Experiment gives La (P63/mmc) at ambient pressure a volume of 37.42 Å³/atom (diffraction). Calculations on La (Fm-3m) (at 8 GPa) with PBEsol+D3(BJ) yield a volume of 25.4 Å³/atom.
With GGA-PBEsol, we obtain for K₂CuAsCl₆ (Fm3̄m, No. 225) a mean electron effective mass of 0.34 m_e.
Calculations on AuCuNiSn (Pmm2) with PET-OMat-S (machine-learned potential) yield a shear modulus (Hill average) of 27.00 GPa, a Young's modulus (Hill average) of 75.22 GPa, a Poisson's ratio (Hill average) of 0.393, a longitudinal speed of sound in a polycrystal of 3.631 km/s, a transverse speed of sound in a polycrystal of 1.525 km/s and an elastic Debye temperature of 205.2 K.
Calculations on Li₂NiHfS₄ (P2/m, No. 10) with PET-OMat-S (machine-learned potential) yield a lowest optical phonon at the zone centre (negative if imaginary) of -81.10 cm⁻¹.
With GGA-PBEsol, we obtain for KLiTaNbSe₆ (R3, No. 146) a formation energy of -0.74 eV/atom.
With GGA-PBE, we obtain for Zn₃O₂Te (Imm2, No. 44) a formation energy of -0.91 eV/atom.
With GGA-PBEsol, we obtain for BaCuRuAs₂ (I4̄m2, No. 119) (under uniaxial strain of +2% in the [001] direction) a density of states within about 0.2 eV of the Fermi level of 0.751 states/eV per atom.
With MACE-MPA-0 (machine-learned potential), we obtain for InAl2N3 (P3m1) (on the lattice of GaAl2N3) an elastic constant C44 of 41.83 GPa, a Poisson's ratio (Hill average) of 0.378, a longitudinal speed of sound in a polycrystal of 7.954 km/s, a transverse speed of sound in a polycrystal of 3.518 km/s and an elastic Debye temperature of 531.6 K.
Calculations on Li3NiC4 (Immm) with PET-OMat-S (machine-learned potential) yield a formation energy of 0.13 eV/atom.
With vdW-DF2, we obtain for moncheite (PtTe₂) (remark: doubtful: it relaxed to a cell whose proportions differ from the given one's by over 8%) an elastic Debye temperature of 143.8 K.
Calculations on CuAu-ordered GaAlN₂ (under uniaxial strain of +3% in the [001] direction) with GGA-PBE (remark: without LO-TO splitting) yield a highest zone-center phonon frequency of 671 cm-1.
Calculations on LiTl (Fd-3m) with LDA yield a density of states within about 0.2 eV of the Fermi level of 0.307 states/eV per atom and a mean Fermi velocity of 6.284 10⁵ m/s.
Calculations on Pb₂ZrSnO₆ (Pmm2, No. 25) (under uniaxial strain of +0.75% in the [100] direction) with r²SCAN yield an energy relative to the unstrained cell of 0.452 meV/atom and a uniaxial stress, positive in tension of 1.583 GPa.
Calculations on CrN (P6̄m2, No. 187) ((112̄0) plane strained biaxially by +2.4%, remaining dimensions unchanged) with GGA-PBE yield a density of states within about 0.2 eV of the Fermi level of 0.743 states/eV per atom, a mean Fermi velocity of 3.163 10⁵ m/s, an energy relative to the unstrained cell of 24.72 meV/atom and a mean in-plane stress, positive in tension of 20.32 GPa.
With GGA-PBEsol, we obtain for MnPtNi₆ (Fm3̄m, No. 225) (uniaxial ε_[001] = +1.5%, ε⊥ = 0) a density of states within about 0.2 eV of the Fermi level of 1.228 states/eV per atom, a largest spin moment on one atom of 3.460 μB, an energy relative to the unstrained cell of 2.271 meV/atom and a uniaxial stress, positive in tension of 4.366 GPa.
With GGA-PBE, we obtain for MgSnO₃ (Pm3̄m, No. 221) a shear modulus (Hill average) of 69.38 GPa, a Young's modulus (Hill average) of 180.9 GPa, an elastic constant C11 of 294.6 GPa, an elastic constant C12 of 83.49 GPa and an elastic constant C44 of 52.06 GPa.
With HSE, we obtain for PbCdSeTe (R3m, No. 160) (external pressure of 6 GPa) a theoretical smallest direct gap of 1.336 eV.
With LDA, we obtain for Ge4N4OS (Cm) (+2% uniaxial strain along [010]) a volume of 14.4 Å³/atom.
Calculations on Sr₂ZrFeO₆ (Fm3̄m, No. 225) with SevenNet-l3i5 (machine-learned potential) yield a volume of 13.3 Å³/atom.
With GGA-PBE, we obtain for In₃Sb₂As (P3m1, No. 156) (+0.75% shear deformation between [0001] and [112̄0]) an energy relative to the unstrained cell of 0.111 meV/atom and a shear stress of 0.135 GPa.
Calculations on SnGe4SeTe4 (Cm) (-3% biaxial strain in the (100) plane, other dimensions held) with r²SCAN+rVV10 (remark: doubtful) yield an energy relative to the unstrained cell of 14.93 meV/atom.
With GGA-PBE, we obtain for Sr₂RhO₂S₂ (Imm2, No. 44) (under uniaxial strain of +0.75% in the [001] direction) a longest distance from S to its first shell of neighbours of 2.626 Å and a mean transverse strain of -0.178 %.
Calculations on PdCoO₂ delafossite (uniaxial ε_[112̄0] = -1.5%, ε⊥ = 0) with PET-OMat-S (machine-learned potential) yield an energy relative to the unstrained cell of 2.090 meV/atom and a uniaxial stress, positive in tension of -4.241 GPa.
With WC, we obtain for ScAlO₃ (I4/mcm, No. 140) a theoretical smallest direct gap of 2.698 eV.